DFT results

InBSbAs [Pmm2, #25]
functional: PBE
remark: without LO-TO splitting
highest zone-center phonon: 602 cm⁻¹

VNb [P2_1/m, #11]
functional: vdW-DF
remark: without LO-TO splitting
highest zone-center phonon: 222 cm⁻¹

Ba2LaTaO6 [R-3, #148]
functional: MACE-MPA-0+D3(BJ) (machine-learned potential)
remark: without LO-TO splitting
highest zone-center phonon: 755 cm⁻¹

CSi7 [R3, #146]
functional: GFN1-xTB (tight binding)
remark: without LO-TO splitting
highest zone-center phonon: 571 cm⁻¹

GeSi5 [Pmma, #51]
functional: Tersoff (force field)
remark: without LO-TO splitting
highest zone-center phonon: 531 cm⁻¹

fluorite-type Al2Cu [Fm-3m, #225], -1% biaxial strain in the (001) plane
functional: EAM (force field)
remark: without LO-TO splitting
highest zone-center phonon: 336 cm⁻¹

ordered Mg0.8Hg0.2Te [Imm2, #44]
functional: PET-MAD-S 1.6+D3(BJ) (machine-learned potential)
remark: without LO-TO splitting
highest zone-center phonon: 283 cm⁻¹

HfNb5N6 [Cmmm, #65]
functional: PET-OMAD-S (machine-learned potential)
remark: without LO-TO splitting
highest zone-center phonon: 623 cm⁻¹

PbCaTi2O6 [I-42m, #121]
functional: SevenNet-0 (machine-learned potential)
remark: without LO-TO splitting
highest zone-center phonon: 769 cm⁻¹

Sb2S3 [R-3m]
functional: PBE+D3(BJ)
remark: without LO-TO splitting
highest zone-center phonon: 289 cm⁻¹

tetragonal rutile tin dioxide
functional: PBEsol
remark: without LO-TO splitting
highest zone-center phonon: 733 cm⁻¹
experiment: highest zone-centre phonon 779.5 cm⁻¹ (rutile, powder, 80 K, Raman spectroscopy)

3R-MoSSe [R3m]
functional: vdW-DF2
remark: without LO-TO splitting
highest zone-center phonon: 391 cm⁻¹
experiment: MoSSe (P3m1): highest zone-centre phonon 442 cm⁻¹ (film, 1 layer, 10 K, Raman)

Sn3PbO4, free-standing 2D crystal, +0.8% uniaxial strain in its plane, at right angles to a shortest lattice vector
functional: PET-MAD-S 1.6 (machine-learned potential)
remark: without LO-TO splitting
highest zone-center phonon: 539 cm⁻¹

Na2Si2O5 [P4/mmm]
functional: PBE
remark: without LO-TO splitting
highest zone-center phonon: 967 cm⁻¹

cubic K3Sb [Fm-3m], at 1 GPa
functional: PBE+D3
remark: without LO-TO splitting
highest zone-center phonon: 121 cm⁻¹

CdCl2 [R-3m], +2% biaxial strain in the (0001) plane, other dimensions held
functional: PBE+D3(BJ)
remark: without LO-TO splitting
highest zone-center phonon: 215 cm⁻¹